tetragonal Ac2SeSBr2 [P-4m2]
functional: r2SCAN meta-GGA
density: 6.018 g/cm³
mean distance to the nearest neighbour: 3.142 Å
mean distance from S to its 4 nearest neighbours: 3.025 Å
mean distance from Se to its 4 nearest neighbours: 3.025 Å

ZrHfS3Te [P3m1]
functional: r²SCAN+rVV10
density: 5.482 g/cm³
mean distance to the nearest neighbour: 2.610 Å
lattice constant a: 3.725 Å
lattice constant c: 12.44 Å
mean distance from the Hf site to its 6 nearest neighbours: 2.564 Å

Sr2HfAlO6 [Fm-3m]
functional: r2SCAN meta-GGA
density: 6.410 g/cm³
mean distance to the nearest neighbour: 2.091 Å
lattice constant a: 7.905 Å
mean distance from the Hf site to its 6 nearest neighbours: 2.058 Å

tetragonal CsRbAg2S2 [P4mm]
functional: HSE06 hybrid DFT
density: 5.027 g/cm³
mean distance to the nearest neighbour: 2.944 Å
lattice constant a: 4.509 Å
lattice constant c: 8.096 Å
mean distance from the Ag site to its 4 nearest neighbours: 2.723 Å

trigonal In2AlP3 [P3m1]
functional: r2SCAN meta-GGA
density: 4.043 g/cm³
mean distance to the nearest neighbour: 2.457 Å
lattice constant a: 4.072 Å
lattice constant c: 9.997 Å
mean distance from the P site to its 4 nearest neighbours: 2.497 Å

orthorhombic CuIrSiS4 [Imma]
functional: r2SCAN meta-GGA
density: 5.881 g/cm³
mean distance to the nearest neighbour: 2.294 Å
lattice constant a: 6.838 Å
lattice constant b: 7.052 Å
lattice constant c: 9.651 Å
mean distance from the Si site to its 6 nearest neighbours: 2.332 Å

trigonal TiMo3S6Te2 [P3m1]
functional: rVV10
density: 5.281 g/cm³
mean distance to the nearest neighbour: 2.502 Å
lattice constant a: 3.348 Å
lattice constant c: 25.37 Å
mean distance from the Ti site to its 6 nearest neighbours: 2.456 Å

hexagonal LaFBr2 [P6_3/mmc]
functional: HSE06+D3
density: 4.821 g/cm³
mean distance to the nearest neighbour: 2.773 Å
lattice constant a: 4.205 Å
lattice constant c: 14.29 Å
mean distance from the Br site to its 6 nearest neighbours: 3.118 Å

trigonal Ta2WZrSe8 [P3m1]
functional: r²SCAN+rVV10
density: 7.740 g/cm³
mean distance to the nearest neighbour: 2.604 Å
lattice constant a: 3.469 Å
lattice constant c: 26.11 Å
mean distance from the Zr site to its 6 nearest neighbours: 2.652 Å

orthorhombic ScAlN2 [Pmm2]
functional: DFT (PBEsol)
density: 4.225 g/cm³
mean distance to the nearest neighbour: 2.087 Å
lattice constant a: 3.006 Å
lattice constant b: 4.350 Å
lattice constant c: 9.010 Å
mean distance from the Al site to its 6 nearest neighbours: 2.107 Å

orthorhombic Ca2SnSe4 [Pbam]
functional: HSE06 hybrid DFT
density: 4.655 g/cm³
mean distance to the nearest neighbour: 2.757 Å
lattice constant a: 7.449 Å
lattice constant b: 11.89 Å
lattice constant c: 4.146 Å
mean distance from Se to its 5 nearest neighbours: 2.947 Å

tetragonal Rb4SSe [P4/mmm]
functional: r2SCAN meta-GGA
density: 3.036 g/cm³
mean distance to the nearest neighbour: 3.405 Å
lattice constant a: 5.591 Å
lattice constant c: 7.923 Å
mean distance from the Rb site to its 10 nearest neighbours: 3.744 Å

cubic Si4C3Ge [P-43m], (001) biaxial strain, ε = +1.5%
functional: r2SCAN meta-GGA
density: 3.556 g/cm³
mean distance to the nearest neighbour: 2.006 Å
shortest distance from Ge to its first shell of neighbours: 2.207 Å
longest distance from Ge to its first shell of neighbours: 2.207 Å
strain normal to the (001) plane: -1.036 %

monoclinic MgZnHg4Se4Te2 [Cm]
functional: r2SCAN meta-GGA
density: 6.830 g/cm³
mean distance to the nearest neighbour: 2.595 Å
lattice constant a: 7.563 Å
lattice constant b: 13.15 Å
lattice constant c: 7.156 Å
β of the conventional cell: 90.19 °

tetragonal CdSc2S4 [P-42m]
functional: r2SCAN meta-GGA
density: 2.961 g/cm³
mean distance to the nearest neighbour: 2.464 Å
lattice constant a: 5.707 Å
lattice constant c: 5.692 Å
mean distance from the Sc site to its 4 nearest neighbours: 2.451 Å

monoclinic Rb2Cs2Zn4As3P [Cm]
functional: HSE06 hybrid DFT
density: 4.477 g/cm³
mean distance to the nearest neighbour: 2.859 Å
lattice constant a: 23.93 Å
lattice constant b: 4.235 Å
lattice constant c: 7.337 Å
β of the conventional cell: 107.9 °

Ba2IrZnO6 [Fm-3m], +1% biaxial strain in the (001) plane
functional: r2SCAN meta-GGA
remark: not the ground state
density: 7.796 g/cm³
mean distance to the nearest neighbour: 2.139 Å
shortest distance from O to its first shell of neighbours: 1.939 Å
longest distance from O to its first shell of neighbours: 2.143 Å
strain normal to the (001) plane: -1.106 %

orthorhombic In4AsSb3 [Pmm2]
functional: r2SCAN meta-GGA
density: 5.575 g/cm³
mean distance to the nearest neighbour: 2.748 Å
lattice constant a: 4.559 Å
lattice constant b: 9.137 Å
lattice constant c: 6.432 Å
mean distance from the In site to its 4 nearest neighbours: 2.793 Å

tetragonal Ca3AsIBr2 [P4/mmm]
functional: r2SCAN meta-GGA
density: 3.648 g/cm³
mean distance to the nearest neighbour: 2.959 Å
lattice constant a: 6.103 Å
lattice constant c: 5.888 Å
mean distance from the I site to its 4 nearest neighbours: 3.052 Å

monoclinic Cs3Rb3Cl2Br4 [C2]
functional: HSE06 hybrid DFT
density: 3.288 g/cm³
mean distance to the nearest neighbour: 3.463 Å
lattice constant a: 8.641 Å
lattice constant b: 15.01 Å
lattice constant c: 8.637 Å
β of the conventional cell: 109.5 °

monoclinic KAlTe2 [C2/c]
functional: r2SCAN meta-GGA
density: 3.581 g/cm³
mean distance to the nearest neighbour: 2.856 Å
lattice constant a: 9.096 Å
lattice constant b: 11.46 Å
lattice constant c: 6.747 Å
β of the conventional cell: 122.0 °

tetragonal BaSr3Te4 [P4/mmm]
functional: r2SCAN meta-GGA
density: 4.797 g/cm³
mean distance to the nearest neighbour: 3.354 Å
lattice constant a: 4.816 Å
lattice constant c: 13.59 Å
mean distance from the Sr site to its 6 nearest neighbours: 3.394 Å

cubic antiperovskite K3OI
functional: r2SCAN meta-GGA
density: 2.909 g/cm³
mean distance to the nearest neighbour: 2.867 Å
lattice constant a: 5.296 Å
mean distance from the K site to its 2 nearest neighbours: 2.648 Å
experimental value: a = 5.283 Å (diffraction)

RbGaPH [P63mc]
functional: r2SCAN meta-GGA
density: 3.617 g/cm³
mean distance to the nearest neighbour: 2.090 Å
lattice constant a: 3.956 Å
lattice constant c: 12.68 Å
mean distance from the Ga site to its first shell of neighbours: 1.632 Å

tetragonal Cs4OBrI [I4mm]
functional: r2SCAN meta-GGA
density: 3.942 g/cm³
mean distance to the nearest neighbour: 3.134 Å
lattice constant a: 5.835 Å
lattice constant c: 18.66 Å
mean distance from the Cs site to its first shell of neighbours: 2.875 Å

trigonal Pb2SiGe3 [P3m1]
functional: r2SCAN meta-GGA
density: 6.496 g/cm³
mean distance to the nearest neighbour: 2.589 Å
lattice constant a: 4.280 Å
lattice constant c: 10.64 Å
mean distance from the Pb site to its 4 nearest neighbours: 2.685 Å

rhombohedral BaCaSe2 [R-3m]
functional: r2SCAN meta-GGA
density: 4.461 g/cm³
mean distance to the nearest neighbour: 3.097 Å
lattice constant a: 4.444 Å
lattice constant c: 21.90 Å
mean distance from the Se site to its 6 nearest neighbours: 3.152 Å

KB2TaO6 [R-3]
functional: r2SCAN meta-GGA
density: 4.475 g/cm³
mean distance to the nearest neighbour: 1.574 Å
lattice constant a: 5.064 Å
lattice constant c: 16.93 Å
mean distance from the Ta site to its 6 nearest neighbours: 1.973 Å

MgTaSb [P4/nmm]
functional: r2SCAN meta-GGA
density: 8.549 g/cm³
mean distance to the nearest neighbour: 2.896 Å
lattice constant a: 4.226 Å
lattice constant c: 7.112 Å
mean distance from the Ta site to its 12 nearest neighbours: 2.988 Å

tetragonal Sr2CuAuO4 [P4/mmm]
functional: r2SCAN meta-GGA
density: 6.879 g/cm³
mean distance to the nearest neighbour: 2.095 Å
lattice constant a: 3.693 Å
lattice constant c: 8.845 Å
mean distance from the Sr site to its 8 nearest neighbours: 2.652 Å

orthorhombic Ru3Rh [Pmm2]
functional: r2SCAN meta-GGA
density: 12.46 g/cm³
mean distance to the nearest neighbour: 2.643 Å
lattice constant a: 2.702 Å
lattice constant b: 4.275 Å
lattice constant c: 4.685 Å
mean distance from the Rh site to its 12 nearest neighbours: 2.676 Å

monoclinic CuGaTeS [Cc]
functional: HSE06 hybrid DFT
density: 5.299 g/cm³
mean distance to the nearest neighbour: 2.394 Å
lattice constant a: 8.081 Å
lattice constant b: 8.085 Å
lattice constant c: 6.854 Å
β of the conventional cell: 124.9 °